| Formula | Space group | System | Functional | Remark | Result | experiment |
|---|---|---|---|---|---|---|
| Hg2SSe | Cm, no. 8 | - | Stillinger-Weber (force field) | - | volume 26.6 Å³/atom | - |
| Ru7Ir3 intermetallic | P3m1, no. 156 | +2.25% shear, axes [11-20] and [1-100] | PBEsol | - | density of states within about 0.2 eV of the Fermi level 0.802 states/eV per atom; energy relative to the unstrained cell 4.924 meV/atom; shear stress 5.086 GPa | - |
| Co2Cu intermetallic | P4/mmm, no. 123 | - | SevenNet-l3i5 (machine-learned potential) | without LO-TO splitting | highest zone-center phonon 334 cm-1 | - |
| MnFePd3Co3 intermetallic | P2/m, no. 10 | biaxial ε∥ = +4.5%, (010) plane | PET-OMat-S (machine-learned potential) | - | volume 13.4 Å³/atom | - |
| calcium barium hafnium oxide (CaBaHf2O6) | P4/mmm, no. 123 | - | PBE | doubtful | hole mass (harmonic mean over directions) 1.257 m_e | - |
| SrHg2PAs | P4mm | - | PBEsol | - | formation energy -0.28 eV/atom | - |
| barium titanium oxide | P63/mmc, no. 194 | - | PBE | - | volume 15.0 Å³/atom | BaTiO3 (R3m): volume 12.84 Å³/atom (diffraction) |
| titanium nickel silicide (TiNiSi4) | P4/mmm, no. 123 | - | PBEsol | - | elastic constant C33 269.2 GPa; elastic constant C44 123.0 GPa; Drude plasma energy (mean over directions) 4.090 eV; Drude plasma energy (in the basal plane) 3.965 eV; Drude plasma energy (along c) 4.330 eV; resistivity times mean free path, ρλ (mean over directions) 15.63 10⁻¹⁶ Ω m² | - |
| Li2Cr3TeO8 | R-3m | +0.75% biaxial strain in the (10-10) plane | mBJ | - | theoretical band gap 0.66 eV | - |
| titanium molybdenum nitride (TiMoN2) | P63/mmc, no. 194 | at 12 GPa | PBEsol | - | lowest optical phonon at the zone centre (negative if imaginary) 141.1 cm⁻¹ | - |
| zirconium trichloride | P63/mcm, no. 193 | +1.6% (0001) biaxial strain, out-of-plane dimension fixed | r2SCAN+D3(BJ) | - | theoretical band gap 0.00 eV | - |
| IrCo intermetallic | R-3m, no. 166 | -2.25% (0001) biaxial strain, out-of-plane dimension fixed | PBE | not the ground state | density of states within about 0.2 eV of the Fermi level 1.395 states/eV per atom; mean Fermi velocity 3.890 10⁵ m/s; spin polarisation near the Fermi level -5.45 %; largest spin moment on one atom 1.412 μB; energy relative to the unstrained cell 30.64 meV/atom; mean in-plane stress, positive in tension -17.87 GPa | - |
| potassium tantalum niobium sulfide (K2TaNbS6) | Fm-3m, no. 225 | - | PET-MAD-S 1.6+D3(BJ) (machine-learned potential) | without LO-TO splitting | highest zone-center phonon 478 cm-1 | - |
| molybdenum(IV) sulfide | - | 2D sheet, uniaxially strained by +2% along a shortest lattice vector, transverse dimensions unchanged | GFN1-xTB (tight binding) | without LO-TO splitting | highest zone-center phonon 404 cm-1 | - |
| AlGaBP3 | C2221, no. 20 | +4.5% shear, axes [010] and [001] | PBE | - | electron effective mass 0.35 m_e | - |
| YHfRu2 intermetallic | P4/mmm, no. 123 | biaxial ε∥ = -3.6%, (001) plane | PBE | - | lattice constant a 3.185 Å; lattice constant c 6.919 Å; density 11.11 g/cm³; mean distance to the nearest neighbour 2.798 Å; shortest distance from Y to its first shell of neighbours 2.929 Å; longest distance from Y to its first shell of neighbours 3.460 Å | - |
| Fe5Ni intermetallic | Cmmm, no. 65 | +1% axial strain in the [100] direction | PBE | - | magnetic moment 1.95 μB/atom | - |
| IrCo2Ni intermetallic | Pmm2, no. 25 | - | r2SCAN+rVV10 | - | theoretical band gap 0.00 eV | - |
| lead manganese vanadium oxide (Pb3MnV2O9) | Cmcm, no. 63 | - | PBE+U | - | magnetic moment 0.33 μB/atom | - |
| Co2Ni intermetallic | Cm, no. 8 | - | EAM (force field) | - | lowest optical phonon at the zone centre (negative if imaginary) 96.46 cm⁻¹ | - |
| lithium zinc nitride | P42/mmc, no. 131 | - | LDA | doubtful: it includes the strain energy of another functional's geometry | energy relative to the F-43m order 125.7 meV/atom | - |
| tantalum vanadium selenide (TaVSe5) | I4mm, no. 107 | at 4.5 GPa | PBE | - | density of states within about 0.2 eV of the Fermi level 0.627 states/eV per atom; largest spin moment on one atom 0.000 μB | - |
| Nb2Sc2CN3 | R-3m, no. 166 | biaxial ε∥ = -1%, (0001) plane | PET-MAD-S 1.6 (machine-learned potential) | - | energy relative to the unstrained cell 3.312 meV/atom; mean in-plane stress, positive in tension -4.690 GPa | - |
| TiO2 | Fd-3m | -2.4% uniaxial strain along [001], other dimensions held | PET-MAD-S 1.6 (machine-learned potential) | - | energy relative to the unstrained cell 4.527 meV/atom; uniaxial stress, positive in tension -2.513 GPa | - |
| hafnium zirconium titanium nitride (HfZrTi2N4) | C2/m, no. 12 | - | PBEsol | - | volume 10.5 Å³/atom | - |
| T′-La2CuO4 | I4/mmm | on the lattice of La2PdO4 | PBEsol | doubtful | density of states within about 0.2 eV of the Fermi level 0.142 states/eV per atom | - |
| Ta4NBr | P4mm, no. 99 | - | LDA | doubtful: the k-mesh, or the interpolation on it, may be too coarse | density of states within about 0.2 eV of the Fermi level 0.613 states/eV per atom | - |
| GeSSe | P3m1 | on the lattice of SnSSe | RPBE | doubtful: so small a gap may close between the k-points | theoretical band gap 0.07 eV | - |
| GeSi11C2 | R3m, no. 160 | biaxial ε∥ = -1.2%, (0001) plane | PBEsol | - | lattice constant a 3.588 Å; lattice constant c 63.93 Å; density 2.835 g/cm³; mean distance to the nearest neighbour 2.153 Å; shortest distance from Ge to its first shell of neighbours 2.298 Å; longest distance from Ge to its first shell of neighbours 2.376 Å | - |
| Sn2TiS2Se4 | P3m1, no. 156 | +2% axial strain in the [11-20] direction | HSEsol | doubtful: the step to a band edge, which was taken from another method's bands, may not hold here | theoretical smallest direct gap 0.779 eV | - |
| wurtzite gallium(III) phosphide | - | biaxial ε∥ = +1.6%, (10-10) plane | PBE | - | volume 21.3 Å³/atom | unstrained GaP (F-43m): volume 20.24 Å³/atom (diffraction) |
| PbSrGeO4 | P212121, no. 19 | - | PBE | - | volume 16.3 Å³/atom | - |